{"compound": "ordered Hf0.25Ti0.75N", "space_group": "P4/mmm", "system": "+0.5% biaxial strain in the (001) plane", "method": "GFN1-xTB (tight binding)", "atomic volume [A^3/atom]": 9.5}
{"compound": "HfTaSi2", "space_group": "R-3m", "system": "-1% uniaxial strain along [11-20]", "method": "DFT (PBEsol)", "atomic volume [A^3/atom]": 17.5}
{"compound": "wurtzite gallium monophosphide", "method": "PET-OMAD-S (machine-learned potential)", "atomic volume [A^3/atom]": 20.1, "expt.": "GaP (F-43m): volume = 20.24 Å³/atom (diffraction)"}
{"compound": "ZrHfCN", "space_group": "R3m", "method": "DFT (PBEsol)", "atomic volume [A^3/atom]": 12.0}
{"compound": "CaCu5-type GdCo5", "system": "-1.5% uniaxial strain along [0001]", "method": "DFT (PBE)", "atomic volume [A^3/atom]": 13.8, "expt.": "unstrained GdCo5 (P6/mmm): volume = 14.12 Å³/atom (diffraction)"}
{"compound": "ordered Cd0.5Hg0.5Se", "space_group": "P-4m2", "system": "+0.5% biaxial strain in the (001) plane", "method": "Stillinger-Weber (force field)", "atomic volume [A^3/atom]": 28.1}
{"compound": "HfNb2TiO8", "space_group": "Cmm2", "system": "-3% uniaxial strain along [001]", "method": "MACE-MPA-0 (machine-learned potential)", "atomic volume [A^3/atom]": 12.0}
{"compound": "Mg3GeO4", "space_group": "Cm", "system": "-1.5% biaxial strain in the (010) plane", "method": "rev-vdW-DF2", "atomic volume [A^3/atom]": 10.6}